| Crystal | Space group | Case | Theory | Remark | Result | experimental value |
|---|---|---|---|---|---|---|
| galena (lead sulfide) | Fm-3m | - | r²SCAN | - | electronic permittivity by r2SCAN 14.36 | electronic permittivity 17 (cubic) |
| (0001)-oriented D019 Co₃Pt surface | - | - | r²SCAN | - | surface energy 2.10 J/m2 | - |
| zircon-type LuPO4 | I41/amd | - | r²SCAN | - | formation energy -3.26 eV/atom | formation enthalpy -1956 kJ/mol (powder, 298.15 K, oxide-melt solution calorimetry) |
| MgW₆O₁₂ | R3 | temperature: 300, grain: 50 | Boltzmann equation in PET-MAD, on a structure that the potential relaxed and DFT didn't | - | mean lattice thermal conductivity at 300 K by the Boltzmann equation in a learned potential 9.94 W/(m K); lattice thermal conductivity in its best direction at 300 K by the Boltzmann equation in a learned potential 15.10 W/(m K); lattice thermal conductivity in its worst direction at 300 K by the Boltzmann equation in a learned potential 7.37 W/(m K); ratio of the best direction's lattice thermal conductivity to the worst's at 300 K by the Boltzmann equation in a learned potential 2.05; mean lattice thermal conductivity with one isotope of each element at 300 K by the Boltzmann equation in a learned potential 9.98 W/(m K); mean width of the phonons, as a share of their frequency, at 300 K by the Boltzmann equation in a learned potential 1.40 % | - |
| Cs2PbGe | I-4c2 | (211) surface | r²SCAN | perhaps lowered by a distortion | surface energy 0.22 J/m2 | - |
| Ba₂SnSbN | R3m | - | rev-vdW-DF2 | - | volume 30.8 Å³/atom | - |
| Pb₄MgSe₅ | C2/m | - | r2SCAN+rVV10 | - | formation energy -0.80 eV/atom | - |
| Ga₄Se₃ | Pnnm | - | vdW-DF-cx | - | density 5.50 g/cm³; energy above competing phases 44 meV/atom | - |
| Bi2NiO4 | P4/ncc | (001) surface, no spin | r2SCAN+U | - | ionization energy 4.98 eV | - |
| Mg₄RhCu | P4/nbm | - | revTPSS | - | density 4.07 g/cm³; states at Fermi level 0.31 per eV per atom | - |
| Pt₄InBi₂Te | P-6m2 | - | r²SCAN | - | density 13.60 g/cm³; energy above competing phases 51 meV/atom; cohesive energy 4.35 eV/atom; states at Fermi level 0.45 per eV per atom | - |
| marcasite-type ruthenium ditelluride | - | carriers: electrons | a thermal average over PBEsol's bands (fitted to HSE06's, with spin-orbit coupling) | - | electrons' conductivity mass on HSE06's bands 0.918 mₑ | - |